{"formula": "Cu₂GeTe₃", "sg": "No. 44", "case": "biaxial ε∥ = -1%, (010) plane", "xc": "PBEsol", "cell volume per atom [Å³ per atom]": 25.9}
{"formula": "W5Pt", "sg": "Cmmm", "xc": "r2SCAN", "calculated band gap [eV]": 0.00}
{"formula": "Ag₂CdVS₂Te₂", "sg": "No. 42", "xc": "PBEsol", "calculated band gap [eV]": 0.00}
{"formula": "AuBO₂", "sg": "No. 69", "xc": "HSE06", "heat of formation [eV atom⁻¹]": -1.39}
{"formula": "cobalt platinum silicide Co₃PtSi₄", "sg": "No. 146", "xc": "vdW-DF3-opt2", "mean density of states in a window of roughly ±0.2 eV centred on EF [states/eV per atom]": 0.429}
{"formula": "Hf₂RhZn intermetallic", "sg": "No. 225", "xc": "BLYP", "mean density of states in a window of roughly ±0.2 eV centred on EF [states/eV per atom]": 0.882, "average electron speed at the Fermi level [10⁵ m/s]": 3.790}
{"formula": "Ru₃Zn intermetallic", "sg": "No. 139", "xc": "HISS+SOC", "calculated band gap [eV]": 0.00}
{"formula": "titanium tantalum vanadium germanide TiTaV₂Ge₂", "sg": "No. 99", "xc": "PET-OMAD-S (machine-learned potential)", "lowest ω_opt(Γ) (< 0 if imaginary) [cm⁻¹]": 96.83}
{"formula": "Nb6C3N", "sg": "R3", "xc": "PBEsol", "cell volume per atom [Å³ per atom]": 12.6}
{"formula": "L12 PdCu₃", "xc": "PBEsol", "mean density of states in a window of roughly ±0.2 eV centred on EF [states/eV per atom]": 0.388, "average electron speed at the Fermi level [10⁵ m/s]": 6.851}
{"formula": "cadmium mercury telluride CdHg₆Te₇", "sg": "No. 160", "xc": "PBEsol", "lowest ω_opt(Γ) (< 0 if imaginary) [cm⁻¹]": 13.37}
{"formula": "Ca2MgS3", "sg": "Immm", "xc": "evGW0@r²SCAN", "calculated band gap [eV]": 4.73}
{"formula": "Ge₂SiC", "sg": "No. 25", "case": "biaxial ε∥ = -1.5%, (001) plane", "xc": "optPBE-vdW", "remark": "doubtful: the k-mesh, or the interpolation on it, may be too coarse", "cell volume per atom [Å³ per atom]": 16.2}
{"formula": "Y₃ZnAl₂ intermetallic", "sg": "No. 123", "xc": "optPBE-vdW", "mean density of states in a window of roughly ±0.2 eV centred on EF [states/eV per atom]": 0.543}
{"formula": "gold indium antimonide AuInSb", "sg": "No. 156", "xc": "PBEsol", "lowest ω_opt(Γ) (< 0 if imaginary) [cm⁻¹]": 96.35, "phonon resistivity ρph perpendicular to c at T = 300 K [μΩ cm]": 21.57, "e-ph resistivity at 300 K (I ∥ c) [μΩ cm]": 22.27, "electron-phonon coupling constant λ": 1.164, "electron mean free path (EMFP) at 300 K [nm]": 4.170}
{"formula": "CsSiS3", "sg": "P-1", "xc": "BLYP", "remark": "doubtful: it includes the strain energy of another functional's geometry", "heat of formation [eV atom⁻¹]": -0.82}
{"formula": "barium gold gallium germanide BaAu₂GaGe", "sg": "No. 119", "case": "(110) biaxial strain, ε∥ = -2.25%, ε⊥ = 0", "xc": "HSE06", "mean density of states in a window of roughly ±0.2 eV centred on EF [states/eV per atom]": 0.359, "strain-induced change in total energy [meV atom⁻¹]": 10.45, "half-trace of the in-plane stress tensor (compression negative) [GPa]": -3.523}
{"formula": "strontium manganese fluoride SrMn₂F₆", "sg": "No. 162", "xc": "HSE06", "single-crystal elastic constant C44 [GPa]": 35.04, "maximum site-projected spin moment [Bohr magnetons]": 4.471, "νH": 0.332, "polycrystalline longitudinal sound velocity [km s⁻¹]": 5.098, "isotropic aggregate VS [km s⁻¹]": 2.557, "elastic Debye temperature θD [K]": 343.0}
{"formula": "ScHf2N", "sg": "Cmmm", "xc": "HSE06", "bulk elastic modulus [GPa]": 123}
{"formula": "L12 CrNi₃", "case": "[001] axis strained by +2%, remaining dimensions unchanged", "xc": "HSE06", "magnetic moment [μB per atom]": 1.32}
{"formula": "zirconium ruthenium telluride ZrRuTe", "sg": "No. 216", "xc": "HSE06", "calculated Eg (direct) [eV]": 1.913, "Hill-averaged shear modulus GH [GPa]": 73.03, "Young's modulus E in the Hill approximation [GPa]": 190.1, "single-crystal elastic constant C11 [GPa]": 262.8, "single-crystal elastic constant C12 [GPa]": 108.2, "single-crystal elastic constant C44 [GPa]": 70.30}
{"formula": "silver indium oxide Ag₅InO₄", "sg": "No. 10", "xc": "PBEsol", "mean density of states in a window of roughly ±0.2 eV centred on EF [states/eV per atom]": 0.401}
{"formula": "WAs2", "sg": "P-6m2", "xc": "r2SCAN", "lowest ω_opt(Γ) (< 0 if imaginary) [cm⁻¹]": 185.1}
{"formula": "ZnMoO4", "sg": "P2/c", "xc": "HSE06", "cell volume per atom [Å³ per atom]": 11.0, "experiment": "ZnMoO4 (P-1): volume = 14.27 Å³/atom (diffraction)"}
{"formula": "Ti₄N₂AsSb", "sg": "No. 187", "xc": "PBEsol", "single-crystal elastic constant C33 [GPa]": 283.1, "single-crystal elastic constant C44 [GPa]": 119.6, "νH": 0.297, "polycrystalline longitudinal sound velocity [km s⁻¹]": 6.609, "isotropic aggregate VS [km s⁻¹]": 3.549, "elastic Debye temperature θD [K]": 497.7}
{"formula": "La6Sn2ON", "sg": "Fm-3m", "xc": "HSE12s", "mean density of states in a window of roughly ±0.4 eV centred on EF [states/eV per atom]": 0.665, "Hill-averaged shear modulus GH [GPa]": 43.26, "Young's modulus E in the Hill approximation [GPa]": 109.1, "highest Γ-point phonon frequency of the simulation cell [cm⁻¹]": 361.1, "ΔE_mix vs. Pm3̄m La₃SnO and Pm3̄m La₃SnN [meV atom⁻¹]": -16.88, "νH": 0.261}
{"formula": "Cu3Au-type ZnPt₃", "case": "fixed CoPt₃ cell", "xc": "LDA", "remark": "without LO-TO splitting", "highest Γ-point phonon frequency [cm⁻¹]": 224}
{"formula": "CaBi₂ intermetallic", "sg": "No. 63", "xc": "HSE06", "heat of formation [eV atom⁻¹]": -0.59}
{"formula": "Ni₂CuGa intermetallic", "sg": "No. 123", "xc": "HSE06", "lowest ω_opt(Γ) (< 0 if imaginary) [cm⁻¹]": 141.4}
{"formula": "silver indium germanide Ag₅InGe", "sg": "No. 123", "xc": "PBEsol", "heat of formation [eV atom⁻¹]": 0.04}
{"formula": "Pt₂AgCu₃ intermetallic", "sg": "No. 123", "xc": "PBEsol", "heat of formation [eV atom⁻¹]": -0.07}
{"formula": "Al4GaSb4As", "sg": "Imm2", "xc": "PBEsol", "bulk elastic modulus [GPa]": 56}